Calculated properties

With r2SCAN, we obtain for VPdAs in P4/nmm a maximum local moment m_max of 1.85 Bohr magnetons, a saturation magnetisation μ_0M_s of 0.50 T, a magnitude of the spin polarisation of the Fermi-level density of states of 89 % and an energetic preference for ferromagnetism over the lowest-lying alternative ordering of 21 meV per magnetic atom.
Calculations on V3MnB2 in Amm2 (no spin) with r2SCAN yield a compression modulus of 271 GPa.
With HSE06, we obtain for KAgCl2 in P63mc a calculated electronic band gap of 4.17 eV.
Calculations on MnRhO3 in Cc with r²SCAN+U yield a maximum local moment m_max of 3.54 Bohr magnetons, a saturation magnetisation μ_0M_s of 0.89 T, a magnitude of the spin polarisation of the Fermi-level density of states of 100 % and an energetic preference for ferromagnetism over the lowest-lying alternative ordering of 57 meV per magnetic atom.
Calculations on FeO in P21/c with r²SCAN+U yield a mean atomic volume of 12.6 Å³/atom. Experiment gives FeO (R-3m) a volume of 10.07 Å³/atom (8 K, diffraction).
Calculations on BaAg2GeS4 in I-42m with r2SCAN yield a mean atomic volume of 23.7 Å³/atom. As measured, it has a volume of 23.36 Å³/atom (diffraction).
With r²SCAN+U+rVV10, we obtain for MoIBr2 in Cmcm a formation energy per atom of -0.73 eV/atom.
With r2SCAN, we obtain for Pd3F10 in C2/m a transport spin polarization for the optimal current direction of 0.0 %, a maximum altermagnetic spin splitting of 0.00 eV and a mean altermagnetic band splitting of 0.000 eV.